Computed values

hafnium phosphide (HfP) [P-6m2, no. 187], (20-21) face / r2SCAN+rVV10 / surface energy 1.85 J/m2
NaCl-type strontia / RPA on RPBE's orbitals, for r2SCAN+rVV10's lowest face / surface energy by the RPA 0.68 J/m²
ErNiGeSi2 [Cmmm], (131) surface, no spin / DFT (r2SCAN) / work function 4.08 eV
pyrochlore Mn<sub>2</sub>Ho<sub>2</sub>O<sub>7</sub> / DFT (r2SCAN) / shear modulus 125 GPa / Young's modulus 314 GPa
2H-molybdenum diselenide / r2SCAN+rVV10 / magnetic moment 0.00 μB/atom
PdMo [Pmma, no. 51] / DFT (r2SCAN) / formation energy 0.01 eV/atom
Gd2Mo2O7 [Fd-3m], element: O / the filling of voids (a learned potential's choice of filling) / O atoms taken up per formula unit 0.5
FeAl [P4/mmm] / DFT (r2SCAN) / largest atomic moment 2.46 μB / magnetisation 0.00 T / size of the spin polarisation at Fermi level 0.00 % / lead of parallel spins over the best other order -111 meV per magnetic atom [experimental value: FeAl (Pm-3m): ordered moment 0 μB (for Fe)]
BaZnSe<sub>2</sub>O<sub>6</sub> [P2<sub>1</sub>/c, no. 14], (0 1 0) face / r2SCAN+rVV10 / surface energy 0.51 J/m2
RuMnP [Pnma, no. 62] / DFT (r2SCAN) / largest atomic moment 3.76 μB / magnetisation 0.00 T / size of the spin polarisation at Fermi level 0.00 % / lead of parallel spins over the best other order -55 meV per magnetic atom
Ca<sub>8</sub>Mg<sub>8</sub>As<sub>7</sub>O<sub>32</sub>SeF<sub>8</sub> [C2, no. 5] / r2SCANh / formation energy -2.68 eV/atom
L12 Pt<sub>3</sub>Mn, (1 1 1) face / DFT (r2SCAN) / adsorption energy of whole CH4 in r2SCAN -0.08 eV
Ca3PdGe3 [Cmcm], (021) surface / DFT (r2SCAN) (remark: on (021), next to Pd) / barrier to splitting adsorbed H2 in r2SCAN 0.07 eV / transition-state energy for splitting H2 in r2SCAN -0.08 eV
LuP3O9 [Cc] / hybrid DFT (HSE06) / computed least direct gap 7.66 eV / computed band gap with spin-orbit coupling 7.63 eV
Ge<sub>5</sub>Te<sub>4</sub>Se [I4/mmm, no. 139] / HSE06+D3 / computed least direct gap 0.17 eV / computed band gap with spin-orbit coupling 0.00 eV / density 6.52 g/cm³ / energy above competing phases 42 meV/atom
Y<sub>8</sub>C<sub>3</sub>O<sub>2</sub> [C2/m, no. 12], (3 1 0) face / r2SCAN+rVV10 / surface energy 1.34 J/m2
tetragonal tungsten disilicide [I4/mmm, no. 139], dilute Sb solute / DFT (r2SCAN) / heat of solution of Sb 2.30 eV / heat of solution of Sb at saturation 2.30 eV / change of volume by one atom of Sb 9.4 Å³
cubic perovskite VSrO<sub>3</sub>, (1 0 0) face / DFT (r2SCAN) / surface energy 1.26 J/m2
magnesium zirconate (MgZrO<sub>3</sub>) [R-3, no. 148], (0001) face / the study of adsorption in HSE06 (starting from r2SCAN's structures) / adsorption energy of F by HSE06 2.02 eV
Hg<sub>4</sub>SeS<sub>3</sub> [P-43m, no. 215] / hybrid DFT (HSE06) / computed band gap 0.22 eV
Ba2In2O5 [Ima2], (110) surface / DFT (r2SCAN) / surface energy 0.99 J/m2
Zn<sub>2</sub>MgS<sub>3</sub> [Cmc2<sub>1</sub>, no. 36], interstitial phosphorus (P<sub>i</sub>) / the study of a defect (r2SCAN, against HSE06's band edges) / defect's formation energy in mid-gap, under the growth that favours it 3.14 eV / interstitial's formation energy in mid-gap, from its element 3.14 eV
Nb2InC MAX phase [P63/mmc], (0001) surface / RPBE (remark: on the Nb side of (0001), nearest to Nb) / barrier to splitting gaseous N2 in RPBE 0.02 eV
Ca2Nb2O7 [P21] / hybrid DFT (HSE06) / computed least direct gap 4.70 eV / computed band gap with spin-orbit coupling 4.69 eV / density 4.49 g/cm³ / energy above competing phases -20 meV/atom [experimental value: density 4.39 g/cm³; Ca2Nb2O7 (phase not stated): band gap 4.3 eV (powder)]